Within r2SCAN, Li2ZnGeO4 in Pmn2_1, #31 is found to have a volume of 11 A^3/atom. Within r2SCAN+rVV10, AgP3Se6 in C2 is found to have a volume of 24 A^3/atom. Within r2SCAN, CaC4O4 in I4_1/amd, #141 is found to have a volume of 14 A^3/atom. Within r2SCAN+rVV10, BaCaTe4 in P4/nbm is found to have a volume of 35 A^3/atom. In experiments on CsPbBr3 (Pnma), the volume is 39.66 Å³/atom (293 K, diffraction). Within r2SCAN+rVV10, orthorhombic CsPbBr3 is found to have a volume of 37 A^3/atom. Within r2SCAN, Pa2Ni3ZnGe4 in P-4m2, #115 is found to have a volume of 16 A^3/atom. Within r2SCAN, CeScS3 in Pnma, #62 is found to have a volume of 22 A^3/atom. Within r2SCAN, Na3ErV2O8 in P2_1/c, #14 is found to have a volume of 14 A^3/atom. In experiments on NiCrO4 (Cmcm), the volume is 11.51 Å³/atom (diffraction). Within r2SCAN+U, NiCrO4 in Cmcm, #63 is found to have a volume of 12 A^3/atom. Within r2SCAN+rVV10, CrTeSe4 in P2/m, #10 is found to have a volume of 24 A^3/atom. In the lab, FeSb2S4 (Pnma) shows a volume of 21.77 Å³/atom (diffraction). berthierite (FeSb2S4) was studied in r2SCAN, where its volume equals 22 A^3/atom. Within r2SCAN, ZnP4 in P4_12_12, #92 is found to have a volume of 18 A^3/atom. Ge(PO4)F in Pnma, #62 was studied in r2SCAN, where its volume equals 11 A^3/atom. As measured, SrCuSi4O10 (P4/ncc) has a volume of 13.23 Å³/atom (diffraction). wesselsite (SrCuSi4O10) was studied in r2SCAN, where its volume equals 13 A^3/atom. Within r2SCAN, BaVO2(AsO4) in P2_1/c, #14 is found to have a volume of 15 A^3/atom. Within r2SCAN+U, SnMoF5 in C2/c, #15 is found to have a volume of 15 A^3/atom. La2MnGaO6 in P2_1/c, #14 was studied in r2SCAN+U, where its volume equals 12 A^3/atom. MgNi2H3 in Cmce, #64 was studied in r2SCAN, where its volume equals 8 A^3/atom. Within r2SCAN, NH4B3O5 in C2/c is found to have a volume of 7 A^3/atom. In experiments on LiBeAs (P4/nmm), the volume is 14.57 Å³/atom (diffraction). Within r2SCAN, LiBeAs in P4/nmm, #129 is found to have a volume of 14 A^3/atom. RbTbZnTe3 in Cmcm was studied in r2SCAN+rVV10, where its volume equals 34 A^3/atom. Within r2SCAN, Ti6CN5 in C2/m, #12 is found to have a volume of 10 A^3/atom. Experiment gives K3ScSi2O7 (P63/mmc) a volume of 14.28 Å³/atom (diffraction). K3ScSi2O7 in P6_3/mmc, #194 was studied in r2SCAN, where its volume equals 14 A^3/atom. Within r2SCAN+U, Ba3TiNb2O9 in P-3m1, #164 is found to have a volume of 13 A^3/atom. AgAl3As2Te2 in P-4m2 was studied in r2SCAN+rVV10, where its volume equals 26 A^3/atom. Within r2SCAN+rVV10, IrSbS4 in C2/m, #12 is found to have a volume of 21 A^3/atom. Within r2SCAN, EuClF in P4/nmm, #129 is found to have a volume of 19 A^3/atom. Cu2HgSnTe2S2 in C2, #5 was studied in r2SCAN+rVV10, where its volume equals 25 A^3/atom. Within r2SCAN, Ba2CdWO6 in C2/m, #12 is found to have a volume of 15 A^3/atom. Within r2SCAN, Li3PS4 in Pmn2_1, #31 is found to have a volume of 20 A^3/atom. SrTaAsO6 in P312, #149 was studied in r2SCAN, where its volume equals 14 A^3/atom. Within r2SCAN, Bi3Al5S12 in Ia-3d, #230 is found to have a volume of 21 A^3/atom.